First-principles data

Task: estimate the optB88-vdW result for PtCdSeTe (P4/mmm).
Answer: mean atomic volume 23 Å³ per atom

Q: What does PET-OMat-S (machine-learned potential) give for Sn₆SSe₂Te₃ (C2/m)?
A: The shear modulus (VRH average) is 19.84 GPa and the isotropic Young's modulus in the Voigt–Reuss–Hill (VRH) scheme is 51.94 GPa.

Task: estimate the PBE0 result for CdZnSc₄O₈ (F4̄3m).
Answer: calculated bandgap 5.5 eV

Q: What does SevenNet-l3i5 (machine-learned potential) give for RhCoPt2 (C2/m) (+1% uniaxial strain along [001])?
A: The mean atomic volume is 14 Å³ per atom.

Q: What does DFT-PBE give for Ga₂NP (P3m1)?
A: The enthalpy of formation is -0.2 eV atom⁻¹.

Task: estimate the DFT-PBEsol result for ordered Hf₀.₇₅Zr₀.₂₅O₂ (Pmm2).
Answer: calculated bandgap 4.4 eV

Task: estimate the DFT (LDA) result for TiMoN₂ (P6₃/mmc) (+2% equibiaxial strain in (0001)).
Answer: cell parameter a 2.874 angstrom, c-axis lattice parameter 10.88 angstrom, ρ 7.331 g/cc, avg. NN distance r_NN 2.142 angstrom, shortest bond length from Ti to its first coordination sphere 2.154 angstrom and distance from Ti to its farthest first-shell neighbor 2.154 angstrom

Q: What does DFT-PBE give for rock-salt magnesia ((111) in-plane biaxial strain of +2.4%, no out-of-plane cell relaxation)?
A: The orientationally averaged electronic relative permittivity ε_r,∞ is 3.234, the n_∞ (orientational average) is 1.798 and the optical birefringence (extraordinary minus ordinary) is -0.011.
Experimentally, unstrained MgO (Fm-3m) has a refractive index of 1.74 (at 589 nm). Experimentally, unstrained MgO (rocksalt, Fm-3m) has an electronic permittivity of 2.95 (single crystal, 295 K, infrared reflectance).